DFT results

Q: What does DFT-PBEsol give for Au2S (Pn-3m) (biaxially strained by +2% in the (001) plane)?
A: The V/N is 24.0 Å^3/atom.
Measurements on unstrained Au2S (Pn-3m) find a volume of 21.09 Å³/atom (diffraction).

Q: What does vdW-DF2 give for rock-salt ZrN (+1% strain applied along the [110] axis)?
A: The V/N is 13.0 Å^3/atom.
As measured, unstrained ZrN (Fm-3m) has a volume of 11.99 Å³/atom (diffraction).

Q: What does PET-OMAD-S+D3(BJ) (machine-learned potential) give for B3 BeS (at 3 GPa)?
A: The V/N is 13.4 Å^3/atom.

Task: estimate the Tersoff (force field) result for GeSi3 (P3m1) (-1.6% biaxial strain in the (0001) plane).
Answer: V/N 20.2 Å^3/atom